[HISS] InOSc3 (space group R-3m), S_O, 1 out of 7: density of states within about 0.4 eV of the Fermi level = 0.602 states/eV per atom
[r²SCAN] Au2Cu (space group I4/mmm), Pd substituting for Au, 1 in 18 (remark: doubtful: the cells may differ in a second way, such as a distortion that only some of them made, so their differences needn't come from the stated change): lattice constant a = 2.841 Å, lattice constant c = 11.48 Å
[r²SCAN] NiAgCu4Al2 (space group R3m), neutral Al-on-Ni antisite, 32-atom cell: mean outward shift of the defect site's first shell of neighbours = 0.038 Å, largest shift of a host atom = 0.395 Å
[r²SCAN] (11-20)-oriented HgS2Zn surface (space group R3m), 7.9 Å thick film: electron affinity = 4.38 eV
[HISS+SOC] O4ScTa (space group P2/m), isolated sheet, 1-layer: calculated smallest direct gap = 5.961 eV
[HSE] zircon-type LuVO4 (space group I41/amd), Y substituting for Lu, 1 in 6: calculated widest gap near the Fermi level = 4.481 eV, calculated gap between filled and empty levels = 4.481 eV [measured: undoped LuVO4 (I41/amd): band gap = 3.76 eV (optical absorption)]
[HSE] MgCd4S2Te3 (space group R3m), (11-20) surface, 8.8 Å film: calculated band gap = 2.34 eV
[r2SCAN+SOC] LaSnZn (space group P63/mmc), Ba_La (site 1 of 2), 1 out of 12: substitution energy = 0.45 eV
[MS-B86bl] Cu2SnTe3 (space group Imm2), (010) surface, 6.4 Å film: work function = 4.56 eV
[TM] RuSn2Y, film, in (001) orientation,, thickness ≈ 11 Å, indices referred to the ordered cell: work function = 4.06 eV
[GGA-PBEsol] CsMg2P2Rb (space group P4mm): hole mass (harmonic mean over directions) = 0.735 m_e, energy of mixing from CsMgP and RbMgP in the P4/nmm structure = 3.715 meV/atom
[r²SCAN] (100)-oriented As3TaW surface (space group C2/m), 16.6 Å thick film: mean distance to the nearest neighbour = 2.533 Å, distance between the film's outermost nuclei = 14.66 Å, shortest distance between two atoms = 2.478 Å
[MACE-MPA-0 (machine-learned potential)] Hf2Si2TaZr (space group Fmm2): bulk modulus = 156 GPa
[HSE12s] BeZnS2 (space group Pmn21), (010) surface, 21.7 Å film: electron affinity = 2.79 eV
[r²SCAN] cotunnite HfO2, Mn_Hf, 1 out of 8: net spin moment of the cell = 3 μB
[GGA-PBEsol] AlPd5Sc2 (space group Pbam), Co_Pd (next to 2 Al, 7 Pd and 4 Sc), 1 out of 20: density of states within about 0.4 eV of the Fermi level = 0.510 states/eV per atom
[HSE] B2 AlRu, Gd_Ru, 6.25% Gd-doped: density of states within about 0.4 eV of the Fermi level = 0.461 states/eV per atom, spin polarisation near the Fermi level = -2.25 %, net spin moment of the cell = 7.982 μB, largest spin moment on one atom = 7.224 μB
[r2SCAN+D4] Cd7Se3Te4 (space group R3m), As_Se (site 1 of 3), 1 out of 9 (remark: doubtful: the moment doesn't fit the electron count, so bands are partly filled on this k-mesh): net spin moment of the cell = 0.536 μB, largest spin moment on one atom = 0.072 μB
[HSE] BeCl3Rb (space group Cmc21): calculated band gap = 6.61 eV
[r²SCAN] Sb4Se3Te3 (space group Immm), (010) surface, 6.0 Å film: calculated band gap = 0.00 eV [measured: bulk Sb2Se1.5Te1.5 (alloy): optical gap = 0.09 eV (optical properties)]
[SCAN+rVV10] In2PdZr (space group P4/mmm), neutral Zr_Pd, 32-atom supercell, referenced to the pure elements (remark: doubtful: it includes the strain energy of another functional's geometry): formation energy = 1.21 eV
[GGA-PBEsol] Cl6PoRb2 (space group I4/m): shear modulus (Hill average) = 3.52 GPa, Young's modulus (Hill average) = 9.46 GPa, elastic constant C11 = 18.01 GPa, elastic constant C12 = 5.62 GPa, elastic constant C13 = 7.32 GPa
[GGA-PBEsol] Ba2Pd3AgSb4 (space group P-4m2), neutral B interstitial, 30-atom cell: density of states within about 0.4 eV of the Fermi level = 0.363 states/eV per atom
[GGA-PBEsol] As2Ga3InSb2 (space group C2), Ti_In, 1 out of 4: substitution energy = 0.66 eV
[r²SCAN] RuTa, film, in (010) orientation,, approx. thickness 10 Å, Co instead of the outermost Ru: net magnetic moment = 0.40 μB per atom
[HSE] hexagonal La2O3 (space group P-3m1), S substituting for O (6-fold site), 1 in 18: calculated widest gap near the Fermi level = 5.008 eV, calculated gap between filled and empty levels = 5.008 eV [measured: undoped La2O3 (P-3m1): band gap = 6.0 eV (approximate)]
[r2SCAN+SOC] (10-11)-oriented BaSi2 surface (space group P6/mmm), 14.5 Å thick film: work function = 3.07 eV
[GGA-PBEsol] AgCl6InK (space group C2): bulk modulus = 15 GPa
[r²SCAN] Ir2NbTa4W3 (space group Amm2): volume = 16.6 Å³ per atom
[r2SCAN+D3(BJ)] BaGaLiP2 (space group C2/m): formation energy = -0.96 eV per atom
[r²SCAN] Zr2NiZn3, (10-10) film, about 9 Å thick (on the ordered crystal's own axes), with Li for the outermost Zn: net magnetic moment = 0.39 μB per atom
[r2SCAN+SOC] Se4Ti5 (space group I4/m), Bi_Ti (7-fold site), 10% Bi-doped: density of states within about 0.4 eV of the Fermi level = 0.683 states/eV per atom